Computed values

1. tetragonal Ni12SiSb3 (P4/mmm, no. 123): DFT-r2SCAN V/N 12.0 Å³/atom
2. hexagonal YPdZn (P-62m, no. 189): DFT-r2SCAN V/N 19.5 Å³/atom
3. tetragonal AgV2F11 (I4/mcm, no. 140): DFT-r2SCAN V/N 14.0 Å³/atom
4. tetragonal Li4OCl2 (I4/mmm, no. 139): DFT-r2SCAN V/N 13.2 Å³/atom
5. RhPd8Au2 (C2/m): DFT-r2SCAN V/N 15.3 Å³/atom
6. La3Co2Ni4 (C2/m): DFT-r2SCAN V/N 19.4 Å³/atom
7. orthorhombic Zn2Ga10Sn (Fmmm, no. 69): DFT-r2SCAN V/N 18.7 Å³/atom
8. monoclinic MgFeSi2O6 (C2/c, no. 15): r2SCAN+U V/N 11.1 Å³/atom
9. monoclinic SnTaNbO6 (Cm, no. 8): DFT-r2SCAN V/N 14.9 Å³/atom
10. Ta2Ge (I4/mcm): DFT-r2SCAN V/N 16.7 Å³/atom
11. Li2Ba2AsP (P-6m2): r2SCAN+rVV10 V/N 26.2 Å³/atom
12. rock-salt RbBr: r2SCAN+rVV10 V/N 40.1 Å³/atom; vs lab value: volume 40.65 Å³/atom (diffraction)